DFT results

Zr2InC MAX phase by DFT (LDA) → density of states within about 0.4 eV of the Fermi level 0.341 states/eV per atom
TiNbO4(010) in Cmmm, orthorhombic, 10.2 Å thick by WC → work function 4.31 eV
ordered Sc0.5Al0.5N in R-3m, rhombohedral, neutral missing Al atom (VAl), supercell of 28 atoms by mBJ → net spin moment of the cell 2.966 μB, largest spin moment on one atom 0.366 μB
IrCo2NiAl4 in Pmm2, neutral Co-on-Ni antisite, 32-atom cell by DFT-PBEsol → mean outward shift of the defect site's first shell of neighbours -0.015 Å, largest shift of a host atom 0.019 Å
loellingite FeAs2, neutral antisite As on the Fe sublattice (AsFe), supercell of 24 atoms by DFT-PBEsol → mean outward shift of the defect site's first shell of neighbours 0.195 Å, largest shift of a host atom 0.233 Å
nickeline (NiAs), (10-10)-oriented surface, 15.6 Å thick by DFT (LDA) → work function 5.11 eV
calcite-type InBO3 by HSE06@PBE → calculated widest gap near the Fermi level 4.624 eV, calculated gap between filled and empty levels 4.624 eV [lab value: band gap = 5.3 eV (calcite type, powder)]
In2BiTe3 in P-3m1, trigonal by MACE-MPA-0 (machine-learned potential) → lowest optical phonon at the zone centre (negative if imaginary) 32.16 cm⁻¹
Pb6SeS5 in C2/m, monoclinic by DFT-PBE → volume 27.6 Å³ per atom
CdCl2-type CoCl2, free-standing 2D crystal, 1L nanosheet by HSE03 → electron affinity 4.19 eV
ordered Sn0.5Ge0.5 in Fmmm, orthorhombic by DFT (LDA) → volume 22.2 Å³ per atom
InGaAl2O6 in Cm, monoclinic, neutral missing O atom (VO) (next to 2 Al, 1 Ga and 1 In), 30-atom cell, μi = μi(pure element) by MACE-MPA-0 (machine-learned potential) → formation energy 4.89 eV
Cd3SeS2(110) in Cmc21, orthorhombic, 12.6 Å thick by Stillinger-Weber (force field) → surface energy 0.86 J/m²
beta-Si3N4, neutral missing Si atom (VSi), supercell of 42 atoms by DFT (r2SCAN) → net spin moment of the cell 4 μB, largest spin moment on one atom 0.679 μB
HfTi2N3 in I4/mmm, tetragonal, neutral missing N atom (VN) (next to 1 Hf and 5 Ti), 30-atom cell, μi = μi(pure element) by DFT (r2SCAN) (remark: doubtful: it includes the strain energy of another functional's geometry) → formation energy 3.50 eV
ordered KCl0.5Br0.5(10-10) in R-3m, rhombohedral, 7.6 Å thick by DFT (LDA) → ionization potential 5.20 eV
Rh2CoNiTi2Al2 in Cmmm, orthorhombic by DFT-PBEsol (remark: doubtful) → largest spin moment on one atom 0.000 μB, spin polarisation near the Fermi level 5.41 %
Mg2ZnCd3O6 in Cm by DFT-PBEsol → mean electron effective mass 0.15 electron masses
TaTe4 in P4/mcc, tetragonal by AM05 → calculated band gap 0.00 eV [lab value: band gap = 0 eV (metallic, no gap)]
V2SnGeH2 in Pmm2 by DFT-PBEsol → volume 11.3 Å³ per atom
ordered Al0.5Ga0.5As(010) in Cm, monoclinic, 17.9 Å thick by DFT (LDA) → electron affinity 4.12 eV
YGa2 in P6/mmm, hexagonal by MS2 → density of states within about 0.4 eV of the Fermi level 0.426 states/eV per atom
Ta5NbN6 in P-6, hexagonal, neutral missing N atom (VN), 36-atom cell, μi = μi(pure element) by DFT-PBEsol → formation energy 3.67 eV
AlBP2 in P3m1 by DFT-PBE → volume 16.1 Å³ per atom